HfNbSi (space group #46) was studied in PET-OMat-S (machine-learned potential), where its shear modulus (VRH average) equals 91.67 GPa, its E_VRH equals 230.3 GPa, its Poisson's ratio (Voigt–Reuss–Hill average) equals 0.256, its longitudinal acoustic velocity (polycrystalline average) equals 5.431 km s⁻¹, its transverse sound velocity vt of the polycrystalline aggregate equals 3.110 km s⁻¹ and its elastic-constant Debye temperature TD equals 396.3 K. Mn3Sn (space group #221) was studied in r2SCAN+rVV10 (remark: not the ground state), where its magnetic moment per atom equals 2.77 Bohr magnetons per atom. AsInO4 (space group #88) was studied in mBJ, where its theoretical smallest direct gap equals 3.876 eV. CaPSY (space group #160) was studied in revPBE0, where its theoretical smallest direct gap equals 2.712 eV. CuPdScY (space group #216) was studied in PBEsol, where its theoretical bandgap equals 0.00 eV. GePt (space group #198) was studied in r²SCAN, where its enthalpy of formation equals -0.27 eV per atom. In experiments on GePt (Pnma), the formation enthalpy is -91 kJ/mol (by direct synthesis calorimetry). Within BEEF-vdW, BaMg3Se4 (space group #194) is found to have a cell volume per atom of 24.5 Å³ per atom. zinc-blende BeSe (+1% biaxial strain in the (001) plane, other dimensions held) was studied in PBEsol (remark: without LO-TO splitting), where its highest phonon wavenumber at q = 0 (without LO–TO splitting) equals 495 1/cm. In the lab, BeSe (F-43m) shows a highest zone-centre phonon of 501 cm⁻¹ (film, Raman scattering). Within PBEsol, Al2Ga2GeSb2Te (space group #5) is found to have a direction-averaged hole mass mh (harmonic mean) of 0.224 m_e, a shear modulus (VRH average) of 29.44 GPa, an E_VRH of 74.33 GPa, a maximum phonon frequency at Γ (simulation cell) of 349.4 1/cm, a ΔE_mix vs. I-42m Ga4GeSb2Te and I-42m Al4GeSb2Te of 2.140 meV atom⁻¹ and a Poisson's ratio (Voigt–Reuss–Hill average) of 0.263. Within DD-RSH-CAM, Al3As3GaSb (space group #8) (-1.5% biaxial strain in the (100) plane) is found to have a theoretical bandgap of 1.49 eV. Cu2MoBr6 (space group R-3) (+2.4% biaxial strain in the (0001) plane, other dimensions held) was studied in PBEsol+SOC, where its near-Fermi-level density of states (DOS, window half-width ≈ 0.2 eV) equals 0.525 states/eV per atom, its highest spin magnetic moment among all atomic sites equals 1.806 Bohr magnetons and its largest magnitude of the atomic orbital moment μL equals 0.065 Bohr magnetons. GaAl5P6 (space group P-4m2) (at 1 GPa) was studied in PET-OMat-S (machine-learned potential), where its Tr(κL)/3 at 300 K equals 44.83 W/(m K), its lattice thermal conductivity perpendicular to the c axis at 300 K equals 50.91 W/(m K), its κph ∥ c at 300 K equals 32.67 W/(m K) and its average lattice thermal conductivity of the isotopically pure crystal at 300 K equals 45.40 W/(m K). Within r²SCAN, Al3Pt5 (space group #65) is found to have a cell volume per atom of 14.6 Å³ per atom. KLiNb2O6 (space group R3m) was studied in AM05, where its average high-frequency dielectric constant equals 5.164, its long-wavelength index of refraction (isotropic average) equals 2.272 and its birefringence (ne − no) equals -0.146. Within r2SCAN+rVV10, Sn2Zn (space group #225) is found to have a direction-averaged Drude plasma frequency of 7.521 eV and a direction-averaged ρλ of 11.09 10⁻¹⁶ Ω m². Within rVV10, Mg2CdZnO4 (space group Pmmm) (remark: without LO-TO splitting) is found to have a highest phonon wavenumber at q = 0 (without LO–TO splitting) of 533 1/cm. Within PET-OMat-S (machine-learned potential), AlGa2P2Sb (space group #119) is found to have an enthalpy of formation of -0.34 eV per atom. Within HISS, Ti3Mo2 (space group R-3m) (+2% biaxial strain in the (0001) plane, other dimensions held) (remark: without LO-TO splitting) is found to have a highest phonon wavenumber at q = 0 (without LO–TO splitting) of 277 1/cm. β-W-type InNb3 (at 6 GPa) was studied in LDA, where its theoretical bandgap equals 0.00 eV. As measured, InNb3 (Pm-3n) at ambient pressure has a band gap of 0 eV (a metal, no gap). Ba2O4PbSr (space group #65) was studied in HSE06, where its maximum phonon frequency at Γ (simulation cell) equals 433.0 1/cm. Within PBEsol, Mg4S3Se3Zn2 (space group #156) (on the lattice of Cd4Zn2S3Se3) is found to have an avg. NN distance rNN of 2.483 Å and an avg. NN distance at the Mg site (4 neighbors) of 2.538 Å. Within HSE06, SrThBr6 (space group R-3) is found to have a theoretical smallest direct gap of 5.608 eV. Mg2N3Ta (space group #12) was studied in PBEsol, where its electron effective mass equals 0.38 m_e. AlGaN5Sc3 (space group #107) (on the lattice of Sc3InAlN5) was studied in r²SCAN, where its wavenumber of the lowest-lying optical phonon at the Brillouin zone centre (negative if imaginary) equals -148.2 1/cm. ZnAl2Se4 (space group P-42m) was studied in LDA, where its enthalpy of formation equals -0.81 eV per atom. Within r²SCAN, MgO2Zn (space group #123) (-0.5% uniaxial strain along [110]) is found to have a cell volume per atom of 9.5 Å³ per atom. Within PBEsol, Ni5PtRh2 (space group #139) is found to have a theoretical bandgap of 0.00 eV. SrNbO3 (space group R-3c) was studied in PBEsol, where its basal-plane ρe-ph at 300 K equals 10.46 μΩ cm, its c-axis electron-phonon resistivity at 300 K equals 10.23 μΩ cm, its EPC constant λ equals 0.232 and its electron mean free path λ (300 K) equals 14.53 nm. Experiment gives SrNbO3 (Pm-3m) a resistivity of 28.2 μΩ cm (film, 300 K, four-probe). Ba2CdF2Te2 (space group #115) (on the lattice of Ba2ZnTe2F2) was studied in LDA, where its theoretical bandgap equals 1.74 eV. Al2AsBi3Ga2 (space group #156) was studied in HSE06, where its theoretical bandgap equals 0.00 eV. WPt5 (space group P-62m) (at 1.5 GPa) was studied in HSE06, where its wavenumber of the lowest-lying optical phonon at the Brillouin zone centre (negative if imaginary) equals 71.55 1/cm. Within HLE16, FNa3Te (space group #221) is found to have an average high-frequency dielectric constant of 3.207, a long-wavelength index of refraction (isotropic average) of 1.791 and a birefringence (ne − no) of 0.000.